Computed values

NaFeAs (P4/nmm)
functional: DFT (r2SCAN)
remark: doubtful
volume: 17.3 Å³ per atom

WCoNi₂Si₈ (P2/m, no. 10)
functional: DFT-PBEsol
N(E) within ~0.4 eV of E_F: 0.429 states/eV per atom

Nb2MoN3 (P-6m2), +3% uniaxial strain along [1-100]
functional: DFT-PBEsol
volume: 10.4 Å³ per atom

CoNi₃Ge₂Si₂ (Pm, no. 6), biaxially strained by +2.4% in the (001) plane, cell otherwise fixed
functional: SevenNet-0 (machine-learned potential)
strain energy: 15.27 meV per atom
average of the two in-plane principal stresses (tension taken as positive): 7.445 GPa

ScGe₂TaO₆ (Pmm2, no. 25)
functional: DFT (LDA)
remark: doubtful: it includes the strain energy of another functional's geometry
ΔE_f: -2.57 eV/atom

zinc-blende ZnS (F-43m), +0.5% biaxial strain in the (111) plane
functional: DFT (LDA)
volume: 18.6 Å³ per atom
experiment: unstrained ZnS (F-43m): volume 19.78 Å³/atom (diffraction)

cubic lead titanium oxide
functional: revTPSS
directional harmonic mean hole mass ⟨1/m_h*⟩⁻¹: 0.417 m0

ZrSiC₂ (P3m1, no. 156)
functional: PBE0@PBE
calculated smallest direct gap: 1.783 eV

Mn4InFeO7 (P63/mmc)
functional: DFT (r2SCAN)
maximum local spin moment: 4.460 Bohr magnetons

SrCd₄S₅ (R3̄m, no. 166), at a pressure of 6 GPa
functional: DFT-PBEsol
remark: doubtful
directional harmonic mean hole mass ⟨1/m_h*⟩⁻¹: 0.464 m0

V₃SbO₆ (R3, no. 146)
functional: PBE+U
volume: 11.7 Å³ per atom

LiCuCl₂ (P3m1, no. 156)
functional: DFT-PBE
calculated energy band gap: 1.44 eV